DFT results

compound & space group & case & measured & theory & remark & result \\
\hline
hexagonal HfPo(11$\bar{2}$0) surface & P6$_{3}$/mmc & film 5.6 angstroms in thickness & - & WC & - & vacuum work function 3.69 eV \\
monoclinic EuRbAsS$_{3}$ & P2$_{1}$/c & Sr substitutional on Rb (SrRb), 1 out of 4 & undoped EuRbAsS3 (P21/c): band gap 2.0 eV & HISS & doubtful & calculated maximum gap around the Fermi energy 1.551 eV \\
cubic perovskite MnRbCl$_{3}$ & - & neutral Cl-site vacancy (VCl), 40-atom host supercell, chemical potentials taken from the elemental phases & - & LDA & doubtful: it includes the strain energy of another functional's geometry & defect formation energy 3.80 eV \\
Ca4Ag3Ge & R-3m & neutral Ca vacancy (8-fold site), 32-atom cell & - & r²SCAN & - & average outward displacement of the defect's nearest neighbors -0.542 Å; largest host-atom relaxation distance 2.460 Å \\
hexagonal Sn$_{2}$IrZr$_{6}$ & P$\bar{6}$2m & Ga substitutional on Sn (GaSn), 1 out of 6 & - & PBEsol & - & DOS within ~0.4 eV of E$_{F}$ 0.999 states/eV per atom \\
cubic GaMo$_{6}$Si & Pm$\bar{3}$ & Nb substitutional on Mo (NbMo), 1 out of 24 & - & PBEsol & - & substitution energy E$_{sub}$ -0.27 eV \\
MnAlTe4 & P2/m & - & - & r2SCAN+rVV10 & - & unit cell dimension a 6.031 Å; lattice constant b 3.904 Å; cell length c 6.860 Å; crystallographic density D$_{x}$ 6.090 g/cm^3; mean nearest-neighbour (NN) spacing 2.719 Å; β (conventional cell) 90.53 deg \\
trigonal Ba$_{3}$AsPO$_{2}$Se$_{6}$ & P3m1 & - & - & PBEsol & doubtful & m$_{e}$* 0.28 m_0 \\
tetragonal CuUSb$_{2}$(100) surface & P4/nmm & film 4.3 angstroms in thickness & - & optB86b-vdW+SOC & doubtful: it includes the strain energy of another functional's geometry & specific surface energy 1.02 J m-2 \\
Mg2CdZn2Te5 & I-4m2 & (100) surface, 4.4 Å film & - & r²SCAN & - & electron affinity (EA) 3.11 eV \\
rhombohedral B$_{6}$C & R$\bar{3}$m & Ge substitutional on B (GeB) (next to 1 C), 1 out of 48 & - & r2SCAN+SOC & - & DOS within ~0.4 eV of E$_{F}$ 0.059 states/eV per atom \\
monoclinic Ga$_{2}$Ni$_{8}$Sb(001) surface & C2/m & film 10.9 angstroms in thickness & - & HSE06 & - & vacuum work function 4.45 eV \\